PET-OMat-S (machine-learned potential) run on Cu3Sn2Sb [P4/mmm] finished: formation energy from the elements = 0.2 eV/atom
vdW-DF run on TiCo6Ge6 [P6/mmm], -0.75% uniaxial strain parallel to [0001] finished: V/N = 14 Å³/atom
PET-OMat-S+D3(BJ) (machine-learned potential) run on C4H6O2 [P21/c], at 1.5 GPa finished: V/N = 8 Å³/atom [experimental value: C4H6O2 (P21/c) at ambient pressure: volume = 8.96 Å³/atom (180 K, diffraction)]
RPA@PBEsol run on FePdNi [P-6m2] (remark: doubtful: it includes the strain energy of another functional's geometry) finished: formation energy from the elements = -0.1 eV/atom
HSE06 hybrid DFT run on tricalcium divanadate (Ca3V2O8) [C2/m] finished: V/N = 13 Å³/atom
OFR2 run on Pt7Pd [Fm-3m], at 6 GPa finished: density of states N(E) averaged over approximately EF ± 0.2 eV = 1.789 states/eV per atom
PBEsol+DMFT run on Mg2MnSe3 [Imm2], P = 1 GPa finished: calculated Eg = 2.7 eV
r2SCAN meta-GGA run on Hf2B3C [Imm2] finished: longest center-to-vertex distance in the B coordination polyhedron = 1.802 Å
r2SCAN meta-GGA run on CaCdCu4O6 [P21/m] finished: crystallographic density Dx = 5.798 g/cm3, average nearest-neighbor distance ⟨dNN⟩ = 1.929 Å, lattice parameter a = 3.595 Å, lattice parameter b = 9.870 Å, lattice parameter c = 8.116 Å, conventional unit cell angle β = 90.01 °
r2SCAN meta-GGA run on Ni10HgAu [C2/m], applied [010]–[100] shear of +4.5% finished: magnetic moment = 0.6 μ_B/atom
r2SCAN meta-GGA run on Pt10NiPd [P2/m] finished: V/N = 15 Å³/atom
rMS-RPBEl run on Ca2Ir3Si [R-3m] finished: formation energy from the elements = -0.5 eV/atom